Simulation summary

Q: What does r²SCAN+rVV10 give for SrB2O3(OH)2 (Cm, No. 8)?
A: The volume per atom is 10 Å³/atom.

Q: What does r2SCAN meta-GGA give for Y4RuPt6Ge6 (Im-3m)?
A: The volume per atom is 18 Å³/atom.

Task: estimate the r2SCAN meta-GGA result for CaCSbF (Pm, No. 6).
Answer: volume per atom 19 Å³/atom

Q: What does r2SCAN meta-GGA give for barium iodide (BaI2) (Fm-3m, No. 225)?
A: The volume per atom is 48 Å³/atom.
In experiments on BaI2 (Pnma), the volume is 42.18 Å³/atom (diffraction).

Q: What does r2SCAN meta-GGA give for Co2P (Fm-3m)?
A: The volume per atom is 11 Å³/atom.
Measurements on Co2P (Pnma) find a volume of 10.92 Å³/atom (diffraction).

Q: What does r²SCAN+rVV10 give for titanium tin oxide (Ti2SnO6) (Pbcn, No. 60)?
A: The volume per atom is 11 Å³/atom.

Task: estimate the r2SCAN meta-GGA result for LiFe3Ni3SiP3 (P-6m2, No. 187).
Answer: volume per atom 12 Å³/atom

Q: What does r²SCANh give for NaScGaZr2N5 (P3m1, No. 156)?
A: The volume per atom is 12 Å³/atom.

Task: estimate the r²SCAN+rVV10 result for cobalt ruthenium tungsten telluride (CoRuWTe6) (P-1, No. 2).
Answer: volume per atom 23 Å³/atom

Task: estimate the r²SCAN+U+rVV10 result for niobium vanadium oxide (Nb2VO7) (Cc, No. 9).
Answer: volume per atom 11 Å³/atom

Task: estimate the r²SCAN+rVV10 result for Sn2GeO4 (P21, No. 4).
Answer: volume per atom 15 Å³/atom

Task: estimate the r²SCAN+rVV10 result for lead gold oxide (PbAu2O5) (C2/c, No. 15).
Answer: volume per atom 13 Å³/atom